We ran r2SCAN+D3(BJ) on NaZrO3 [C2/m] and found that its εs is 15.1.

We ran r2SCAN+D3(BJ)-ATM on YInV2O8 [I-4] and found that its εs is 17.6.

We ran r²SCAN on K3Na3H4F2 [Cm] and found that its εs is 14.6.

When SnSi4C5 [I-4] is calculated with PBEsol, the εs is 11.4.

When Sr2AlO3H [I4mm] (under biaxial strain of +3% in the (110) plane, other dimensions fixed) is calculated with PBEsol, the εs is 14.0.

When GaAl3P3N [Pmm2] is calculated with PBEsol (remark: doubtful), the εs is 12.9.

When NaAgF2 [P21/m] (-1% [100] uniaxial strain) is calculated with r²SCAN, the εs is 9.1.

We ran r²SCAN on LaCuSnS3 [P21/m] (-1% biaxial strain in the (001) plane) (remark: doubtful: it relaxed to a cell whose proportions differ from the given one's by over 8%) and found that its εs is 17.3.

We ran r²SCAN on CdN6 [C2] (uniaxial ε_[100] = +2.4%, ε⊥ = 0) and found that its εs is 8.2.

We ran r²SCAN on Mg2ZnCdS4 [I-4] and found that its εs is 7.5.

When TaNbCo2Ge2 [P-4m2] is calculated with PBEsol, the εs is 31.1.

We ran r2SCAN+D3(BJ)-ATM on NaTi2BiO6 [R3] and found that its εs is 76.8. Experiment gives Na0.5Bi0.5TiO3 (rhombohedral perovskite, R3c) a static permittivity of 150 (ceramic, 10 K, IR and THz spectroscopy).